First-principles data

tetragonal AgFOSr (P4/nmm) was studied in SevenNet-0 (machine-learned potential), where its lowest optical phonon at the zone centre (negative if imaginary) equals -146.4 cm⁻¹.
monoclinic O₄SiSn (Cc) was studied in PBE, where its lattice constant a equals 12.23 Å, its lattice constant b equals 8.999 Å, its lattice constant c equals 5.130 Å, its density equals 2.713 g/cm³, its mean distance to the nearest neighbour equals 1.737 Å and its β of the conventional cell equals 114.0 °.
Within PBEsol+D3, cubic Na₂O (Pn3̄m) is found to have a volume of 21 Å³/atom. Experiment gives Na2O (Fm-3m) a volume of 14.25 Å³/atom (diffraction).
In6Se7 (P21/m) was studied in SevenNet-0 (machine-learned potential), where its lowest optical phonon at the zone centre (negative if imaginary) equals -28.09 cm⁻¹.